First-principles data

Crystal & Symmetry & Case & Method & Calculated bandgap [eV] & experiment \\
\hline
ruthenium bismuth oxide (Ru₂BiO₆) & P3̄1m & +3% (0001) biaxial strain, out-of-plane dimension fixed & DFT-PBEsol & 0.00 & - \\
MgCdZn2S4 & R3m & +1.5% biaxial strain in the (0001) plane, other dimensions held & LAK & 2.50 & - \\
MgZn5S6 & C222 & -3% uniaxial strain along [001] & M05 & 4.40 & - \\
Bi₇SbSe₁₂ & Pm & with the lattice vectors of Bi₇SbS₁₂ & r2SCAN+rVV10 & 0.94 & - \\
La₄GeSi₃ & Pmm2 & biaxial ε∥ = -1.5%, (001) plane & DFT-HSE06 & 0.00 & - \\
Br3F & Cmc21 & - & sX-LDA & 2.64 & - \\
PtAg3 & Pm-3m & +2.4% shear strain between [001] and [110] & AM05 & 0.00 & - \\
Y₆Si₂PTe₃ & C2/m & biaxial ε∥ = +1%, (001) plane & DFT-PBEsol & 0.00 & - \\
LiIn5S4Se4 & P-42m & +1% uniaxial strain along [110] & DFT-HSE06 & 2.10 & - \\
barium hafnium telluride (Ba₅Hf₄Te₁₃) & I4/mmm & - & DFT (LDA) & 0.00 & - \\
Ga3Al2N4Sb & Cm & +3% biaxial strain in the (001) plane, other dimensions held & DFT-PBEsol & 0.00 & - \\
Mo-Fe-Pt compound MoFe₂Pt₃ & P4/mmm & biaxial ε∥ = -0.8%, (001) plane & PBEsol+DMFT & 0.00 & - \\
Ti-Co-Al compound Ti₂CoAl₅ & C2/m & - & LDA (VWN) & 0.00 & - \\
tin bromide (SnBr₂) & Pnma & uniaxial strain ε = +1.5% along [001] & GW (G0W0@r2SCAN) & 3.57 & unstrained SnBr2 (Pnma): band gap = 3.4 eV \\
Al₄GaAsSb₄ & Imm2 & pressure: 1 GPa & TASK & 1.47 & - \\
GaAl3P3As & R3m & on the lattice of GaAl3P3Sb & DFT-HSE06 & 2.08 & - \\
Co-V compound CoV & Pm3̄m & uniaxial strain ε = -1% along [110] & LAK & 0.00 & - \\
barium titanium oxide (BaTi₂O₅) & Pnma & biaxial ε∥ = -0.75%, (100) plane & B3PW91 & 4.75 & BaTi2O5 (C2): optical gap = 3.4 eV (roughly, at an unstated temperature, from the optical absorption edge, on a single crystal) \\
CrNb₃C₂N₂ & P3m1 & AFM, alternating (101̄0) planes & v2-sregTM & 0.00 & - \\
DyRuNi & Imma & -3.6% biaxial strain in the (100) plane, other dimensions held & DFT-PBEsol & 0.00 & - \\
Zr2TiVS8 & P-3m1 & - & PBEsol+DMFT & 0.00 & - \\
α-quartz SiO₂ & P3₂21 & - & RS-DDH & 10.13 & band gap = 8.9 eV (α-quartz) \\
TiSiGe & Amm2 & biaxial ε∥ = +1.5%, (010) plane & DFT-HSE06 & 0.00 & - \\
copper lead sulfide (CuPbS₃) & P2₁/m & with the lattice vectors of CuGeS₃ & DFT-HSE06 & 0.00 & - \\